LDA run on cubic CuRuTi2 (No. 225) finished: mean atomic volume = 13.7 Å³ per atom
HSE06 run on cubic Pd7Sb (No. 225) finished: mean atomic volume = 15.5 Å³ per atom
HSE06 run on B6P2AsSb3 (P3m1) finished: mean atomic volume = 15.0 Å³ per atom
LDA run on palladinite (OPd), uniaxial strain ε = +1% along [001] finished: mean atomic volume = 12.0 Å³ per atom; vs experiment: unstrained OPd (P42/mmc): volume = 12.23 Å³/atom (diffraction)
PBEsol run on cubic AlGaNb6 (No. 200) finished: mean atomic volume = 16.9 Å³ per atom
PET-OMat-S (machine-learned potential) run on trigonal In4N3Sb (No. 156) finished: mean atomic volume = 19.9 Å³ per atom
rVV10 run on BiAs3S6 (Pmc21) finished: mean atomic volume = 23.8 Å³ per atom
r2SCAN+D3(BJ)-ATM run on orthorhombic ClSbSe (No. 36) finished: mean atomic volume = 28.3 Å³ per atom